First-principles data

formula	space group	theory	result	experimental value
Heusler FeCo2Si	-	rev-vdW-DF2	spin moment of Co 1.34 μB; spin moment of Fe 2.73 μB	ordered moment = 1.2 μB (L2_1 full Heusler, for Co, 300 K, XMCD at L2), ordered moment = 2.6 μB (L2_1 full Heusler, for Fe, 300 K, XMCD at L2)
YCo3B2	P6/mmm	r2SCAN+rVV10	spin moment of Co 0.61 μB	-
L21 SnMnCo2	-	r2SCANh	spin moment of Co 1.64 μB; spin moment of Mn 3.91 μB	ordered moment = 0.75 μB (L2_1, for Co), ordered moment = 4 μB (L2_1, for Mn)
Heusler TiCo2Si	-	DFT (LDA)	spin moment of Co 0.70 μB; spin moment of Ti 0.02 μB	-
LuCoC2 (lutetium cobalt carbide)	Amm2	DFT-PBEsol	spin moment of Co 0.00 μB	-
RbCoF3 (rubidium cobalt fluoride)	Pm-3m	LAK	spin moment of Co 2.64 μB	RbCoF3 (phase not stated): ordered moment = 3 μB (for Co, 4.2 K)
CoCO3	R-3c	revPBE	spin moment of Co 2.52 μB	-
epsilon-CoSi	-	r2SCAN+D4	spin moment of Co 0.00 μB	-
cochromite (Cr2CoO4)	-	revPBE	spin moment of Co 2.27 μB; spin moment of Cr 2.39 μB	-
alpha-Co2SiO4	-	r2SCAN+D4	spin moment of Co 2.56 μB	ordered moment = 3.87 μB (single crystal, for Co, Co1 site (4a), neutron diffraction)
Co-Ga compound CoGa3	P42/mnm	r2SCAN+D3	spin moment of Co 0.00 μB	-
hcp Co	P63/mmc	vdW-DF-cx	spin moment of Co 1.66 μB	ordered moment = 1.72 μB (for Co, 0 K, neutron diffraction)